First-principles data

ordered Ga0.6Al0.4P0.8Sb0.2 (C2) by HSE06 → average volume per atom 21.9 Å3/atom
ordered Ta0.75Nb0.25Ni3 (Immm) by MACE-MPA-0 (machine-learned potential) → average volume per atom 12.5 Å3/atom
Sc5Fe (C2/m) by MACE-MPA-0 (machine-learned potential) → average volume per atom 21.7 Å3/atom
CsK2I3 (cesium potassium iodide) (I4/mmm) by r²SCAN → average volume per atom 50.1 Å3/atom
ordered Si0.5Ge0.5 (Pmma) by HSE06 → average volume per atom 21.4 Å3/atom
tetragonal scheelite bismuth vanadium tetraoxide by r2SCAN+D3(BJ)-ATM → average volume per atom 12.6 Å3/atom [measured: BiVO4 (Pbcn): volume 13.51 Å³/atom (diffraction)]
IrB (P-6m2) by r²SCAN → average volume per atom 10.8 Å3/atom
ordered Cd0.4Zn0.6S (Cm) by PBEsol → average volume per atom 21.4 Å3/atom
intermetallic CrMn2Al (P4/mmm) by PBEsol → average volume per atom 11.3 Å3/atom
intermetallic MnCo8 (I4/mmm) by PBEsol → average volume per atom 10.6 Å3/atom
intermetallic LaNiCu2 (P-1) by MACE-MPA-0 (machine-learned potential) (remark: doubtful: it relaxed to a cell whose proportions differ from the given one's by over 8%) → average volume per atom 17.6 Å3/atom
intermetallic CoNi3 (C2/m) by MACE-MPA-0 (machine-learned potential) → average volume per atom 10.9 Å3/atom